compound; space group; case; functional; remark; result; experiment
RuBiAs; #14; -; DFT-r2SCAN; -; "lattice constant a 6.483 Å; lattice constant b 6.458 Å; lattice constant c 6.552 Å; density 10.03 g/cm³; mean distance to the nearest neighbour 2.515 Å; β of the conventional cell 111.7 °"; -
CdZn5Te6; #8; -; DFT-r2SCAN; -; "lattice constant a 22.72 Å; lattice constant b 4.357 Å; lattice constant c 7.183 Å; density 5.628 g/cm³; mean distance to the nearest neighbour 2.658 Å; β of the conventional cell 90.05 °"; -
UMnO4; #74; -; DFT-PBEsol; -; "lattice constant a 6.591 Å; lattice constant b 6.882 Å; lattice constant c 6.483 Å"; a = 6.647, b = 6.984, c = 6.75 Å (diffraction, on the paper's own axes)
ZrTiSe4; #10; Hf_Zr center, site fraction 1/4; r²SCAN+D3(BJ); -; "lattice constant a 6.095 Å; lattice constant b 3.664 Å; lattice constant c 6.352 Å; mean distance from the doped site to its 6 nearest neighbours 2.647 Å; change in volume per atom -0.132 %"; -
Pb2Sn4SSe5; #1; Bi_Se center (site 3 of 5), site fraction 1/10; DFT-PBEsol; -; "lattice constant a 4.230 Å; lattice constant b 7.295 Å; lattice constant c 11.24 Å; mean distance from the doped site to its 6 nearest neighbours 3.072 Å; change in volume per atom 1.177 %"; -
nickel bismuthide; #63; -; DFT-r2SCAN; -; "lattice constant a 3.729 Å; lattice constant b 10.01 Å; lattice constant c 4.003 Å; density 11.90 g/cm³; mean distance to the nearest neighbour 2.661 Å; shortest distance between two atoms 2.515 Å"; -
Sr2Ag5Al3; C222; Li substituting for Ag (site 4 of 4), 1 in 15; DFT-PBEsol; -; "lattice constant a 6.153 Å; lattice constant b 6.176 Å; lattice constant c 11.46 Å; mean distance from the doped site to its 5 nearest neighbours 2.616 Å; change in volume per atom -0.036 %"; -
Ir4Co; #87; -; DFT-r2SCAN; -; "lattice constant a 6.002 Å; lattice constant c 3.809 Å; density 20.03 g/cm³; mean distance to the nearest neighbour 2.662 Å; mean distance from Co to its 12 nearest neighbours 2.682 Å"; -
VCo2; #12; -; DFT-r2SCAN; doubtful; "lattice constant a 4.405 Å; lattice constant b 7.576 Å; lattice constant c 2.502 Å; density 8.159 g/cm³; mean distance to the nearest neighbour 2.494 Å; mean distance from Co to its 12 nearest neighbours 2.528 Å"; -
cadmium germanium phosphide chalcopyrite; -; -; DFT-r2SCAN; -; "lattice constant a 5.764 Å; lattice constant c 10.82 Å"; a = 5.741, c = 10.775 Å
Ni5Cu3In4; P2/m; -; DFT-r2SCAN; -; "lattice constant a 5.280 Å; lattice constant b 4.039 Å; lattice constant c 7.933 Å"; -
Pt4Zn3Al; C2/m; Li substituting for Zn (next to 4 Al and 8 Pt), 1 in 12; DFT-PBEsol; -; "lattice constant a 5.655 Å; lattice constant b 5.656 Å; lattice constant c 7.523 Å; mean distance from the doped site to its 12 nearest neighbours 2.678 Å; change in volume per atom -0.630 %"; -
MgScRhZn; #216; Cu_Rh center, site fraction 1/8; DFT-r2SCAN; -; "lattice constant a 6.423 Å; mean distance from the doped site to its 8 nearest neighbours 2.790 Å; change in volume per atom 0.103 %"; -
FePt2; -; thin film exposing the (10-10) face, thickness ≈ 15 Å; DFT-PBEsol; -; "lattice constant a 4.309 Å; lattice constant b 5.313 Å; mean distance to the nearest neighbour 2.505 Å; height between the outermost atoms 13.47 Å"; -
PdNi4AlP; #123; Co_Pd center, site fraction 1/4; DFT-r2SCAN; -; "lattice constant a 3.598 Å; lattice constant c 6.330 Å; mean distance from the doped site to its 12 nearest neighbours 2.538 Å; change in volume per atom -1.484 %"; -
Mn2CoPd2Ni3; #25; -; DFT-r2SCAN; -; "lattice constant a 3.630 Å; lattice constant b 3.720 Å; lattice constant c 7.465 Å"; -
B20 PtAl; P213; Si substituting for Al, 1 in 16; DFT-r2SCAN; -; "lattice constant a 4.874 Å; mean distance from the doped site to its 7 nearest neighbours 2.565 Å; change in volume per atom -0.225 %"; -
Ga5Al3P8; #6; Sn_P center (site 1 of 8), site fraction 1/16; DFT-r2SCAN; -; "lattice constant a 6.714 Å; lattice constant b 3.888 Å; lattice constant c 12.98 Å; mean distance from the doped site to its 4 nearest neighbours 2.558 Å; change in volume per atom 2.370 %"; -
Sc3Ga3Al2N8; C2/m; As substituting for N (site 2 of 5), 1 in 24; DFT-r2SCAN; -; "lattice constant a 9.930 Å; lattice constant b 4.466 Å; lattice constant c 8.422 Å; mean distance from the doped site to its 6 nearest neighbours 2.446 Å; change in volume per atom 6.303 %"; -
BaPdAs; -; thin film exposing the (11-20) face, thickness ≈ 9 Å; DFT-PBEsol; -; "lattice constant a 4.713 Å; lattice constant b 7.468 Å; mean distance to the nearest neighbour 2.711 Å; height between the outermost atoms 6.528 Å"; -
Au5In; P4/mmm; Hg substituting for In, 1 in 4; DFT-r2SCAN; -; "lattice constant a 3.621 Å; lattice constant c 8.469 Å; mean distance from the doped site to its 10 nearest neighbours 2.926 Å; change in volume per atom 0.228 %"; -
WMo3Se3Te5; #1; -; r²SCAN+rVV10; -; "lattice constant a 3.451 Å; lattice constant b 5.978 Å; lattice constant c 14.24 Å"; -
potassium μ-oxo-bis(pentachlororuthenate(IV)); #139; Te_Cl center (1-fold site), site fraction 1/20; DFT-HSE06; -; "lattice constant a 7.302 Å; lattice constant c 17.47 Å; mean distance from the doped site to its nearest neighbour 2.557 Å; change in volume per atom 2.532 %"; -
Fe5Co3B4; #38; -; DFT-PBEsol; -; "lattice constant a 6.976 Å; lattice constant b 4.144 Å; lattice constant c 7.090 Å"; -
Ta5VSn2; P-4m2; Hf substituting for V, 1 in 4; DFT-r2SCAN; -; "lattice constant a 5.285 Å; lattice constant c 5.232 Å; mean distance from the doped site to its 14 nearest neighbours 3.107 Å; change in volume per atom 1.323 %"; -
Ca2Au3InAl4; #115; -; DFT-r2SCAN; -; "lattice constant a 4.364 Å; lattice constant c 10.90 Å"; -
In3AlN4; #156; Zn_In center (site 1 of 6), site fraction 1/18; DFT-r2SCAN; -; "lattice constant a 3.417 Å; lattice constant c 22.32 Å; mean distance from the doped site to its 4 nearest neighbours 2.023 Å; change in volume per atom -1.191 %"; -
CuTe2Se2; P-1; -; DFT-PBEsol; -; "lattice constant a 5.189 Å; lattice constant b 6.221 Å; lattice constant c 8.597 Å"; -
Ti2CO; I41/amd; -; DFT-r2SCAN; -; "lattice constant a 4.274 Å; lattice constant c 8.728 Å"; -
Hf2MnIr; #225; Ni_Ir center, site fraction 1/8; DFT-PBEsol; -; "lattice constant a 6.350 Å; mean distance from the doped site to its 8 nearest neighbours 2.716 Å; change in volume per atom -0.565 %"; -
WNi2; -; (110) film, about 11 Å thick ({111} on the underlying cubic axes); DFT-PBEsol; -; "lattice constant a 4.452 Å; lattice constant b 7.632 Å; mean distance to the nearest neighbour 2.516 Å; height between the outermost atoms 8.380 Å"; -
Sr2IrNiO6; #87; -; DFT-r2SCAN; -; "lattice constant a 5.514 Å; lattice constant c 7.938 Å"; -